According to r2SCAN, RbTiCdAs2 [Cmme] has a formation energy of -0.69 eV/atom. According to r2SCAN, CdO [P6_3/mmc] has a formation energy of -1.21 eV/atom. Measurements on CdO (Fm-3m) find a formation enthalpy of -258.4 kJ/mol (298 K, Kubaschewski thermochemical tables). At the r2SCAN+rVV10 level, monoclinic CaC2-II shows a formation energy of -0.14 eV/atom. As measured, CaC2 (C11, I4/mmm) has a formation enthalpy of -59.8 kJ/mol (298 K). At the r2SCAN level, Mg3ZnO4 [I4/mmm] shows a formation energy of -2.62 eV/atom. According to r2SCAN, CoRh2Be [P4/mmm] has a formation energy of -0.30 eV/atom. According to r2SCAN+rVV10, ZrZnBi2 [Pnma] has a formation energy of -0.23 eV/atom. At the r2SCAN level, K3Cu2Cl9 [C2/c] shows a formation energy of -1.28 eV/atom. According to r2SCAN, HfVO4 [I4_1/a] has a formation energy of -3.18 eV/atom. At the r2SCAN level, Ir6Ge [C2/m] shows a formation energy of -0.03 eV/atom. At the HSEsol level, defect chalcopyrite CdGa2Te4 [I-4] shows a formation energy of -0.46 eV/atom. According to r2SCAN, rock-salt HfN has a formation energy of -1.88 eV/atom. As measured, it has a formation enthalpy of -88.2 kcal/mol (B1, 298 K). According to r2SCAN+U, La5Mo2O12 [C2] has a formation energy of -3.28 eV/atom. At the r2SCAN+rVV10 level, Fe2PdSb6 [Pnnm] shows a formation energy of -0.09 eV/atom. At the r2SCAN level, Al2RuO5 [P21/c] shows a formation energy of -2.49 eV/atom. According to r2SCAN+rVV10, Tl4Ag2Hg5Te8 [P-1] has a formation energy of -0.20 eV/atom. According to r2SCAN+U, Cu3FeGaRh3O9 [P3m1] has a formation energy of -1.15 eV/atom. At the r2SCAN level, Re4OsC [R-3m] shows a formation energy of 0.22 eV/atom. According to r2SCAN, LaMgSi2 [I4_1/amd] has a formation energy of -0.63 eV/atom. At the r2SCAN+rVV10 level, CuCoAuSe3 [P-3m1] shows a formation energy of -0.20 eV/atom. At the r2SCAN level, Mn16Be8AlSi23 [P4mm] shows a formation energy of -0.26 eV/atom. At the r2SCAN+rVV10 level, LuCuGe [P6_3mc] (no spin) shows a formation energy of -0.73 eV/atom. At the r2SCAN+rVV10 level, BiRuO5 [P-1] shows a formation energy of -0.96 eV/atom. At the r2SCAN level, FeNiB [P4/nbm] shows a formation energy of -0.23 eV/atom. At the r2SCAN level, Ti5TaC5 [C2/m] shows a formation energy of -0.94 eV/atom. At the r2SCAN level, TiW3 [Immm] shows a formation energy of -0.06 eV/atom. According to r2SCAN, orthorhombic SrRuO3 has a formation energy of -2.05 eV/atom. At the r2SCAN level, W3Ru3Cd [Cm] shows a formation energy of 0.04 eV/atom. At the r2SCAN+rVV10 level, GaBr2 [C2/m] shows a formation energy of -0.82 eV/atom. According to r2SCAN+rVV10, NiIn2Sb3 [P2] has a formation energy of -0.17 eV/atom. At the r2SCAN+U level, NiGaO3 [R3c] shows a formation energy of -1.53 eV/atom. At the r2SCAN level, Sc3RhB2 [Pmmm] shows a formation energy of -0.74 eV/atom. According to r2SCAN, Ag2SeO4 [Fd-3m] has a formation energy of -0.51 eV/atom. Measurements on Ag2SeO4 (Fddd) find a formation enthalpy of -420.5 kJ/mol, or -0.6226 eV/atom (298 K).